Calculated properties

AlNi4Y2Si3 (C222); r2SCAN; electronic density of states near the Fermi level (within about 0.4 eV): 0.562 states/eV per atom
In4IrSc5 (P4/mmm); HSE06; spin polarisation in the vicinity of the Fermi level: 6.39 %; maximum spin magnetic moment on a single atom: 0.452 μ_B
distrontium stannate (Sr2SnO4) (P42/ncm), P_{O} defect (site 1 of 3), 1 out of 16; DSH (remark: doubtful); calculated maximum gap around the Fermi energy: 1.898 eV [measured: undoped Sr2SnO4 (Cmce): optical gap = 4.6 eV (roughly, at an unstated temperature, by optical absorption)]
AuCsTeSe2 (C2/c), V_{Te}× defect, pure-element reservoirs, 30-atom supercell; r2SCAN+rVV10+SOC (remark: doubtful: it includes the strain energy of another functional's geometry); E_f: 0.72 eV
fluorite calcium difluoride(311) surface, d_slab = 6.5 Å; HSE06; calculated minimum direct band gap: 8.129 eV [measured: bulk CaF2 (Fm-3m): smallest direct gap = 12.1 eV (far-UV reflectance)]
V3Nb5C3N5 (P3m1), Hf_{Nb} defect (site 1 of 5), Hf doping level: 20%; WC; electronic density of states near the Fermi level (within about 0.4 eV): 0.578 states/eV per atom
GaCuMn (P-62m); PBEsol+DMFT; maximum long-time d-shell magnetic moment in the paramagnetic phase: 3.119 μ_B; max. instantaneous d moment: 3.359 μ_B
Al5CoTaTi3 (P4mm); HSE06; calculated VBM–CBM gap: 0.00 eV
AlMn3Cr2(110) surface (P4/mmm), d_slab = 7.9 Å; PBEsol (remark: doubtful); mean NN distance: 2.362 Å; film thickness (nucleus to nucleus): 6.552 Å; minimum nearest-neighbour distance: 2.288 Å
IrY4Mg3 (P4/mmm), Y_{Ir}× defect, 32-atom host supercell; r2SCAN+SOC; electronic density of states near the Fermi level (within about 0.4 eV): 0.857 states/eV per atom
anticotunnite dilithium oxide, P_{O} defect, P doping level: 6.25%; r2SCAN; length of lattice vector a: 5.179 Å; b lattice parameter: 3.147 Å; c-axis lattice parameter: 6.009 Å; average bond length at the dopant site (7 nearest neighbors): 2.337 Å; volume change per atom: 7.872 %
Al3CoRu2(100) surface (P4/nmm), d_slab = 4.1 Å; HSE06; net spin moment: 0.38 Bohr magnetons per atom
LiNaO2 (Cmmm); MACE-MPA-0 (machine-learned potential) (remark: doubtful: the cell and its end members may not have kept one structure); energy relative to the composition-weighted average of LiO and NaO in their P42/mnm forms: 24.22 meV/atom
InCo4O8 (F-43m); HSE12 (remark: doubtful: the run may have ended in a false, metastable or unconverged electronic or spin state); calculated VBM–CBM gap: 0.00 eV
PbBi2CdO6 (R3), H_{O} defect (site 1 of 2), 1 out of 24; HISS; net spin magnetic moment per cell: 1 μ_B; maximum spin magnetic moment on a single atom: 0.210 μ_B
Al2AuTi3(010) surface (Cmmm), d_slab = 5.9 Å; r2SCAN; electronic density of states near the Fermi level (within about 0.2 eV): 1.286 states/eV per atom
Hf2Y4As5P (Cm); PBEsol; electronic density of states near the Fermi level (within about 0.4 eV): 0.284 states/eV per atom
Ni5Cr(110) surface (P4/mmm), d_slab = 8.6 Å; r2SCAN+rVV10; workfunction: 4.74 eV
HgAgPS4 (Pc), P_{Hg}× defect, pure-element reservoirs, 28-atom supercell; PBEsol+D3 (remark: doubtful: it includes the strain energy of another functional's geometry); E_f: 2.29 eV
RbTlS (C2/m), (110) surface, 4.2 Å film; HSE06; calculated minimum direct band gap: 2.489 eV
niobium dicarbide (NbC2) (P63/mmc); PBEsol; electronic density of states near the Fermi level (within about 0.4 eV): 0.366 states/eV per atom
NiFeHfSi2(100) surface (I-4m2), d_slab = 5.5 Å; HSE06; electronic density of states near the Fermi level (within about 0.2 eV): 0.386 states/eV per atom; spin polarisation in the vicinity of the Fermi level: 27.27 %; maximum spin magnetic moment on a single atom: 2.596 μ_B
PbBrI (R-3m), Pb_{i}× defect, pure-element reservoirs, 24-atom supercell; rVV10; E_f: 1.64 eV
MnWTa2(110) surface (Fm-3m), d_slab = 6.6 Å; PBEsol; electronic density of states near the Fermi level (within about 0.2 eV): 1.076 states/eV per atom; spin polarisation in the vicinity of the Fermi level: -2.09 %; maximum spin magnetic moment on a single atom: 2.074 μ_B
LuZnSn2 (P4/nmm); SevenNet-0 (machine-learned potential); atomic volume: 23.0 Å3/atom
IrZrAs(11-20) surface (P-6m2), d_slab = 10.8 Å; PBEsol; workfunction: 4.18 eV
NiMnSe4 (C2/m); PET-OMat-S (machine-learned potential) (remark: doubtful: it includes the strain energy of another functional's geometry); E_form: -0.35 eV atom⁻¹
Bi2Pd (Fm-3m); r2SCAN; electronic density of states near the Fermi level (within about 0.4 eV): 0.372 states/eV per atom
Heusler AlCo2Ti(110) surface, d_slab = 8.1 Å; EAM (force field); surface formation energy: 1.44 J/m²
LaIrAl (P-62m), (10-10) surface, 18.3 Å film; r2SCAN; surface formation energy: 1.14 J/m²
NiIr9W2 (P4/mmm), Ir_{Ni}× defect, 48-atom host supercell; r2SCAN; average displacement of first-nearest-neighbor atoms away from the defect site: 0.008 Å; maximum host-atom displacement Δr_max: 0.028 Å
NiPtTa4 (P4/mcc); r2SCAN+rVV10; electronic density of states near the Fermi level (within about 0.4 eV): 0.801 states/eV per atom